DFT results

We ran r2SCAN+U on KV₃O₇ in C2/m and found that its formation energy per atom is -2.45 eV atom⁻¹. We ran AMSET (on r2SCAN's bands) on Mg₂Cd₂Te₃Se in Cm (light: lamp, lifetime: 1, gap: G0W0, bands: semilocal) and found that its electron mobility μ_n in the solar cell is 288.3 cm2/V·s and its hole mobility (μ_h) of the cell's absorber is 64.4 cm2/V·s. In experiments on Sb2O3 (Pccn), the bulk modulus is 40 GPa (orthorhombic beta (valentinite), powder, 300 K, synchrotron XRD in diamond anvil cell). When Sb2O3 in Pccn is calculated with r2SCAN, the bulk modulus K is 24 GPa. We ran the relaxation of a second structure type (r2SCAN) on fluorite-type PtGa₂ and found that its DFT-calculated bandgap E_g of the rutile-type polymorph is 0.00 eV. We ran AFQMC on cohesion (with the RPA's size correction) on Sc₂Ti₂O₇ in C2/m and found that its AFQMC cohesive energy is 6.83 eV atom⁻¹ and its fraction of the cohesive energy due to electron correlation is 36 %. Measurements on AgGaTe2 (I-42d) find a density of 6.05 g/cm³ (chalcopyrite, X-ray) and a cohesive energy of 2.81 eV per atom (mass spectrometry). When chalcopyrite AgGaTe₂ is calculated with r2SCAN+rVV10, the density is 5.96 g/cm³ and the energy of cohesion is 3.10 eV atom⁻¹. We ran the RPA on formation and cohesion (on r2SCAN's orbitals) on Pt2In3 in P-3m1 (remark: from fcc In) and found that its RPA formation energy is -0.567 eV atom⁻¹. We ran r2SCAN on chalcopyrite LiGaTe₂(110) surface in I4̄2d and found that its ionisation energy is 5.83 eV. When VW₃ in Fm3̄m is calculated with r2SCAN+DMFT at 600 K with a fixed double counting, paramagnetic, the paramagnetic DMFT band gap is 0.0 eV, the effective mass enhancement from dynamical mean-field theory is 1.06, the instantaneous local moment (DFT+DMFT) is 1.754 μ_B and the local magnetic moment at long times in dynamical mean-field theory is 0.09 μ_B. We ran r2SCAN on Sr₃Ru₂O₇ in I4/mmm and found that its computed band-gap energy is 0.00 eV. We ran r2SCAN on Ca₂Sb₂O₇ in Imma and found that its formation energy per atom is -2.36 eV atom⁻¹. We ran r2SCAN+rVV10 on AgCdInS₃(010) surface in Cc and found that its ionisation energy is 5.97 eV. When SrZn₂As₂ in P3̄m1 is calculated with AFQMC on cohesion (with the RPA's size correction), the AFQMC cohesive energy is 2.86 eV atom⁻¹ and the fraction of the cohesive energy due to electron correlation is 48 %. When SrAuO₂ in C2/m is calculated with r2SCAN, the formation energy per atom is -1.69 eV atom⁻¹. We ran r2SCAN on the (107) surface of Co4Ni3 in I4/mmm and found that its work function φ is 4.98 eV. When AuSiP in R3m is calculated with r2SCAN, the cell volume per atom is 20.3 Å^3/atom.